Simulation summary

When rhombohedral Tl4CdP4S (R3m) (external pressure of 1 GPa) is calculated with HISS, the calculated bandgap is 0.30 eV. We ran mBEEF on BaSrPb2O6 (Imm2) and found that its calculated bandgap is 0.39 eV. When monoclinic ZnAg2SiSSe3 (Cm) (under biaxial strain of -2.4% in the (100) plane, other dimensions fixed) is calculated with HLE17, the calculated bandgap is 1.47 eV. We ran HLE16 on orthorhombic ordered Al1.5Ga0.5SbBi (Fmm2) (-3% axial strain along [010] at fixed cross-section) (remark: doubtful: the gap is so narrow that the bands may be crossed or inverted) and found that its calculated bandgap is 0.14 eV. We ran TASK on hexagonal Pb2Cr (P6222) (remark: not the ground state) and found that its calculated bandgap is 0.00 eV. We ran r²SCAN+rVV10 on tetragonal VTaC2 (P4/mmm) and found that its calculated bandgap is 0.00 eV. We ran HSE on monoclinic Na3Fr2Cl5 (C2/m) and found that its calculated bandgap is 5.67 eV. When monoclinic Zn3Mg3GeO8 (C2/m) is calculated with DD-RSH-CAM, the calculated bandgap is 6.03 eV. We ran HSE on MgTiIrPt (I-4m2) and found that its calculated bandgap is 0.00 eV. We ran HISS on orthorhombic titanium orthosilicate (Cmmm) and found that its calculated bandgap is 3.47 eV. When rhombohedral RhBiF6 (R-3) is calculated with PBEsol+DMFT, the calculated bandgap is 3.18 eV. When zinc blende beryllium oxide (+1.5% (001) biaxial strain) is calculated with DD-r²SCANH, the calculated bandgap is 10.33 eV. In experiments on unstrained BeO (P63mc), the band gap is 10.6 eV. When orthorhombic Cd3PbSe3Te (Pmm2) (-3% (010) biaxial strain) is calculated with B3LYP, the calculated bandgap is 2.38 eV. We ran GGA-PBEsol on trigonal yttrium orthoaluminate (P3m1) (-1% (0001) biaxial strain) and found that its calculated bandgap is 2.90 eV. When cubic AuKTe (F-43m) is calculated with HSE, the calculated bandgap is 0.00 eV. We ran HSE on Cs2OsO2F4 (C2/m) (-1.2% uniaxial strain along [001]) and found that its calculated bandgap is 3.17 eV. When RbKSe (P4/nmm) is calculated with HSE, the calculated bandgap is 2.74 eV. We ran B1WC on monoclinic ordered GeS1.5Se0.5 (Pm) (under biaxial strain of +2% in the (100) plane, other dimensions fixed) and found that its calculated bandgap is 1.08 eV. We ran HSE on rhombohedral Zn2RbBO3Br2 (R32) and found that its calculated bandgap is 5.37 eV. Experimentally, it has an optical gap of 5.79 eV (UV absorption edge). We ran HISS on tetragonal In2Zn2NiPdTi2 (P-4m2) and found that its calculated bandgap is 0.00 eV. When trigonal ZrSi2O6 (P-31m) is calculated with OFR2, the calculated bandgap is 3.85 eV. We ran HISS on YMgAl (Imma) and found that its calculated bandgap is 0.00 eV. We ran HSE on orthorhombic Cu2SiS2Te (Imm2) and found that its calculated bandgap is 1.57 eV. We ran DD-r²SCANH on tetragonal InAgSiS4 (I-4) and found that its calculated bandgap is 3.31 eV.